Computed values

r2SCAN run on ordered Mg0.75Zn0.25O (R-3m), +1% [11-20] uniaxial strain finished: calculated bandgap = 4.1 eV
LAK run on Sn3PtP2 (P1) finished: calculated bandgap = 0.0 eV
r2SCAN+rVV10 run on boron phosphide (P6_3/mmc) (remark: doubtful: the gap is so narrow that the bands may be crossed or inverted) finished: calculated bandgap = 0.1 eV; vs experimental value: BP (zinc blende, F-43m): band gap = 2.0 eV
vdW-DF2 run on AlInSc2O6 (P-6m2) finished: calculated bandgap = 2.6 eV
HSE06@PBE run on Mg5ZnS6 (C2/m), -2% uniaxial strain along [100] finished: calculated bandgap = 2.8 eV
PBE0 run on In2SbBi (P-4m2) (remark: doubtful: the run may have ended in a false, metastable or unconverged electronic or spin state) finished: calculated bandgap = 0.0 eV
HSE06@PBE run on Ruddlesden–Popper Nb2SrLi2O7 (I4/mmm), +0.5% [001] uniaxial strain finished: calculated bandgap = 3.5 eV
rev-vdW-DF2 run on ScHO2 (Cmc2_1) finished: calculated bandgap = 4.4 eV
r2SCAN run on ordered Ge0.5Sn0.5N (R-3m), at a pressure of 2.5 GPa finished: calculated bandgap = 0.0 eV
B3LYP run on Sr2SnTiO6 (Fm-3m) finished: calculated bandgap = 5.0 eV
PBE run on WVTaC3 (Imm2) finished: calculated bandgap = 0.0 eV
B3LYP run on strontium hafnate (R3m), at a pressure of 5 GPa finished: calculated bandgap = 5.8 eV; vs experimental value: SrHfO3 (cubic perovskite, Pm-3m) at ambient pressure: band gap = 6.1 eV
PBEsol run on NbHfCN (P3m1), same cell size and shape as VNbCN finished: calculated bandgap = 0.0 eV
HSE06 run on ordered Cd0.5Zn0.5O (P3m1) finished: calculated bandgap = 1.2 eV
revPBE run on alpha-quartz silica (P3_221), ε_biax = -1% in the (0001) plane finished: calculated bandgap = 5.8 eV; vs experimental value: unstrained SiO2 (P3121): band gap = 8.6 eV (XPS valence edge plus core-level electron energy loss onset)
LAK run on zircon-type lutetium phosphate (I4_1/amd) finished: calculated bandgap = 6.9 eV; vs experimental value: optical gap = 8.6 eV (host exciton creation energy)
PBE run on Sn4SSeTe2 (Pm), ε_biax = +1.6% in the (001) plane finished: calculated bandgap = 0.5 eV
PBEsol run on ordered Cd0.5Hg0.5S (P-4m2), ε_biax = -0.75% in the (001) plane finished: calculated bandgap = 0.2 eV
HSE06@PBE run on Si2GeO6 (C2), ε_biax = -0.8% in the (010) plane finished: calculated bandgap = 6.5 eV
PBE run on Nb2SiC (P4/mmm), ε_biax = -2% in the (001) plane finished: calculated bandgap = 0.0 eV
HSE06@PBE run on HfSnGe3SiN8 (Pm) finished: calculated bandgap = 2.6 eV
PBEsol run on lithium indium tungstate (C2/c) finished: calculated bandgap = 3.1 eV
HSEsol run on ZrGe2O6 (C222), same cell size and shape as TiGe2O6 finished: calculated bandgap = 5.9 eV
r2SCAN run on Ti4CN3 (Pmmm), at a pressure of 9 GPa finished: calculated bandgap = 0.0 eV